Computed values

Within PET-MAD-S 1.6 (machine-learned potential), a (100)-oriented surface of t-ZrO₂ (film 5.4 angstroms in thickness) is found to have a surface energy per unit area of 1.91 J m-2. Measurements on ZrO2 (tetragonal, P42/nmc) find a mean surface energy of 0.9 J/m² (nanostructure, surface enthalpy, nanocrystalline samples, area from XRD crystallite size, oxide melt solution calorimetry). An isolated sheet of HfSnSeSTe₂ was studied in PET-OMat-S (machine-learned potential), where its formation energy per atom equals -0.62 eV atom⁻¹. Within vdW-DF-C09, an isolated sheet of rhombohedral Sb₂SeTe₂ (R3m) (1L) is found to have a formation energy per atom of -0.09 eV atom⁻¹. A neutral Ti vacancy in Zr3TiN4 (P4/mmm) (under +0.75% of biaxial strain in the (001) plane, 32-atom cell) was studied in DFT (PBE), where its density of states N(E) averaged over approximately E_F ± 0.4 eV equals 0.337 states/eV per atom. A neutral Li interstitial in zinc-blende InP (F-43m) (32-atom cell, P-rich) was studied in DFT (PBEsol), where its formation energy equals 0.11 eV. A neutral S-on-Hg antisite (site 1 of 6) in Hg6STe5 (P3m1) (36-atom cell, from the pure elements) was studied in PET-OMat-S (machine-learned potential), where its formation energy equals 1.62 eV. Within DFT (PBE), F substituting for H (6-fold site) in HfZrH4 (C2/m) (25% F) is found to have a ⟨d⟩ from the doped site to its 6 NNs of 2.576 Å and a volume change per atom of 28.45 %. Within r2SCAN meta-GGA, a substitutional hafnium impurity at the tungsten site (Hf_W) in tetragonal WGeSi (I4mm) (1/9 substitution) (remark: doubtful: it includes the strain energy of another functional's geometry) is found to have a substitution energy of -0.38 eV. Within HSEsol, an isolated sheet of monoclinic BiSb₃Te₆ (Cm) (2 layers thick) is found to have a calculated direct gap E_g,dir of 0.659 eV. Experimentally, bulk BiSb3Te6 (alloy, R-3m) has a band gap of 0.17 eV (FTIR absorption edge). ZnSiO₃ ilmenite was studied in DFT (PBE), where its B_0 equals 181 GPa. Experimentally, ZnSiO3 (R-3) has a bulk modulus of 216 GPa (ilmenite, static compression XRD). Within r2SCAN meta-GGA, hexagonal CaReH₉ (P6₃/mmc) is found to have a calculated VBM–CBM gap of 3.62 eV. A (001)-oriented surface of orthorhombic TiO₂ (Pnma) (film 18.1 angstroms in thickness) was studied in MACE-MPA-0+D3(BJ) (machine-learned potential) (remark: doubtful), where its surface energy per unit area equals 0.96 J m-2. In experiments on TiO2 (rutile, P42/mnm), the mean surface energy is 2.2 J/m² (calorimetry).